Simulation summary

| Formula | Symmetry | System | Functional | Remark | Result | lab value |
|---|---|---|---|---|---|---|
| Bi5AsSe4Te5 | P3m1 | - | r²SCAN+D3(BJ) | - | E_form -0.26 eV atom⁻¹ | - |
| Pb4C3Ge | Amm2 | - | LDA | doubtful: it includes the strain energy of another functional's geometry | E_form 1.35 eV atom⁻¹ | - |
| SiGe | P3m1 | - | PBEsol | without LO-TO splitting | highest-frequency Γ mode without LO–TO splitting 464 cm^-1 | Si0.5Ge0.5 (diamond-type random alloy, Fd-3m): highest zone-centre phonon = 490 cm⁻¹ (film, 300 K, Raman scattering) |
| orthorhombic CGeSi4 | Imm2 | ε_[100] = +1.5%, uniaxial | PBEsol | - | volume 16.8 Å³ per atom | - |
| tetragonal TaFeSr2O6 | P4/mmm | ε_[100] = +1.5%, uniaxial | r2SCAN | - | density of states within about 0.2 eV of the Fermi energy 0.137 states/eV per atom; spin polarization around the Fermi energy -65.57 %; max. atomic spin moment ms 4.003 μ_B; E_strained − E_unstrained 2.537 meV/atom; applied uniaxial stress (σ > 0 for tension) 4.397 GPa | - |
| rhombohedral AlYO3 | R-3c | ε_[0001] = -2.4%, uniaxial | HSE06@PBE | - | calculated direct band gap 6.951 eV | - |
| cubic NiPdSi | F-43m | - | SCAN | doubtful: it includes the strain energy of another functional's geometry | E_form -0.15 eV atom⁻¹ | - |
| beta-tridymite SiO2 | P6_3/mmc | ε_biax = -1% in the (11-20) plane | non-SCC DFTB (tight binding) | - | volume 16.1 Å³ per atom | unstrained SiO2 (P63/mmc): volume = 15.23 Å³/atom (diffraction) |